Simulation summary

When RbTl2MnBr6 (P1) is calculated with HSE, the computed least direct gap is 0.91 eV and the computed band gap with spin-orbit coupling is 0.79 eV.
We ran HSE on triclinic C₁₃H₁₉BO₃ (P-1) and found that its computed least direct gap is 5.05 eV and its computed band gap with spin-orbit coupling is 5.01 eV.
When triclinic Ga₂ZnTeS₃ (P1) is calculated with r²SCAN, the computed least direct gap is 2.15 eV and the computed band gap with spin-orbit coupling is 2.10 eV.
We ran HSE on rhombohedral AgBa₂O₂Br (R-3m) and found that its computed least direct gap is 4.00 eV and its computed band gap with spin-orbit coupling is 3.95 eV.
We ran HSE on orthorhombic Ag₂CaGeSe₄ (I222) and found that its computed least direct gap is 0.72 eV, its computed band gap with spin-orbit coupling is 0.62 eV and its computed least direct gap with spin-orbit coupling is 0.72 eV.
When hexagonal TaK₃F₈ (P6₃mc) is calculated with r²SCAN, the computed least direct gap is 4.40 eV and the computed band gap with spin-orbit coupling is 4.33 eV.
When trigonal RhCr₂TlO₈ (P-3m1) is calculated with r²SCAN, the computed least direct gap is 1.45 eV and the computed band gap with spin-orbit coupling is 1.27 eV.
We ran HSE on monoclinic Hf₂US₆ (C2/m) and found that its computed least direct gap is 1.77 eV.
When monoclinic V₂ZnO₆ (C2/c) is calculated with HSE, the computed least direct gap is 3.66 eV and the computed band gap with spin-orbit coupling is 3.62 eV. In experiments on V2ZnO6 (C2/m), the smallest direct gap is 2.6 eV (powder, diffuse reflectance) and the band gap is 2.09 eV (powder, diffuse reflectance).
When C19H13N (P-1) is calculated with HSE, the computed least direct gap is 3.39 eV and the computed band gap with spin-orbit coupling is 3.28 eV.
We ran r²SCAN+rVV10 on tetragonal PCl₇ (P-42₁m) and found that its computed least direct gap is 2.94 eV.
We ran HSE on triclinic C₁₃H₁₀F₃N₃O₂ (P-1) and found that its computed least direct gap is 3.29 eV and its computed band gap with spin-orbit coupling is 3.26 eV.
When Sr2(OH)2ICl (P3m1) is calculated with HSE, the computed least direct gap is 4.38 eV, the computed band gap with spin-orbit coupling is 4.01 eV and the computed least direct gap with spin-orbit coupling is 4.01 eV.
When rhombohedral Be₂BO₃Br (R-3c) is calculated with HSE, the computed least direct gap is 6.28 eV, the computed band gap with spin-orbit coupling is 6.11 eV and the computed least direct gap with spin-orbit coupling is 6.11 eV.
We ran HSE on orthorhombic BiAuK₂ (Cmcm) and found that its computed least direct gap is 1.58 eV, its computed band gap with spin-orbit coupling is 1.28 eV and its computed least direct gap with spin-orbit coupling is 1.52 eV.
We ran HSE on orthorhombic Li₂O₂ (Immm) and found that its computed least direct gap is 4.60 eV and its computed band gap with spin-orbit coupling is 4.08 eV. As measured, Li2O2 (P63/mmc) has an optical gap of 3.0 eV (powder, 295 K, UV/Vis diffuse reflectance).